Computed values

Q: What does PET-OMat-S (machine-learned potential) give for ordered CoGe0.5Si0.5 [P21]?
A: The average volume per atom is 12 A^3/atom.

Q: What does MACE-MPA-0 (machine-learned potential) give for Zr6C5N [P-31m]?
A: The average volume per atom is 13 A^3/atom.

Task: estimate the PET-OMat-S (machine-learned potential) result for SnPbSSe [P3m1].
Answer: average volume per atom 29 A^3/atom

Q: What does GGA-PBE give for AuIn4 [Ccce]?
A: The average volume per atom is 26 A^3/atom.

Task: estimate the EAM (force field) result for FeCo2 [P-6m2].
Answer: average volume per atom 11 A^3/atom

Task: estimate the rev-vdW-DF2 result for ordered Si0.75Ge0.25 [P3m1].
Answer: average volume per atom 21 A^3/atom

Task: estimate the MACE-MPA-0 (machine-learned potential) result for GaAl3N4 [Cm].
Answer: average volume per atom 11 A^3/atom

Q: What does GGA-PBEsol give for HInO2 [Pmn21]?
A: The average volume per atom is 10 A^3/atom.
In experiments on it, the volume is 9.80 Å³/atom (diffraction).

Task: estimate the SevenNet-0 (machine-learned potential) result for Mo [Im-3m].
Answer: average volume per atom 16 A^3/atom
Measurements on it find a volume of 15.58 Å³/atom (diffraction).

Q: What does PET-OMat-S (machine-learned potential) give for Mg2PtSi [P63/mmc]?
A: The average volume per atom is 17 A^3/atom.
Experimentally, it has a volume of 16.73 Å³/atom (diffraction).

Q: What does MACE-MPA-0 (machine-learned potential) give for SrSn4 [Cmcm]?
A: The average volume per atom is 29 A^3/atom.
Experiment gives it a volume of 28.32 Å³/atom (293 K, diffraction).

Q: What does GGA-PBE give for ZrN [P63/mmc]?
A: The average volume per atom is 13 A^3/atom.
In experiments on ZrN (Fm-3m), the volume is 11.99 Å³/atom (diffraction).

Task: estimate the GGA-PBEsol result for β-Pd2As.
Answer: average volume per atom 15 A^3/atom
Experimentally, Pd2As (Cmc21) has a volume of 14.98 Å³/atom (diffraction).

Q: What does MACE-MPA-0 (machine-learned potential) give for Ca3CdC4O12 [P-1]?
A: The average volume per atom is 13 A^3/atom.

Q: What does GGA-PBE give for Ag2PdO2 [Immm]?
A: The average volume per atom is 14 A^3/atom.
In experiments on Ag2PdO2 (Immm), the volume is 13.56 Å³/atom (diffraction).

Q: What does GGA-PBEsol give for ordered Ta0.5Nb0.5P [Cm]?
A: The average volume per atom is 16 A^3/atom.

Q: What does SevenNet-l3i5 (machine-learned potential) give for BaSrHf2O6 [Cmmm]?
A: The average volume per atom is 14 A^3/atom.

Q: What does MACE-MPA-0 (machine-learned potential) give for CdGeFe4O8 [F-43m]?
A: The average volume per atom is 12 A^3/atom.

Q: What does GGA-PBE give for In4GaAs3Sb2 [Cm]?
A: The average volume per atom is 31 A^3/atom.

Q: What does GGA-PBE give for AlIn5P3As3 [Cm]?
A: The average volume per atom is 27 A^3/atom.

Q: What does r²SCAN give for Ta2O5 [Cmmm]?
A: The average volume per atom is 14 A^3/atom.
When Ta2O5 (Pmmm) is measured, the volume is 12.73 Å³/atom (diffraction).

Q: What does DFT-LDA give for Cs2MgSbI [Cc]?
A: The average volume per atom is 44 A^3/atom.

Q: What does GGA-PBEsol give for CoNi3Ag4Cu8 [P3m1]?
A: The average volume per atom is 13 A^3/atom.

Q: What does WC give for CdMg2ZnSe4 [P-42m]?
A: The average volume per atom is 26 A^3/atom.